As measured, NbN (hexagonal epsilon-NbN, P63/mmc) has a bulk modulus of 373.3 GPa (ceramic, 300 K, ultrasonic interferometry).
Q: What does r2SCAN meta-GGA give for ε-NbN (space group P63/mmc, hexagonal)?
A: The bulk modulus B0 is 279 GPa.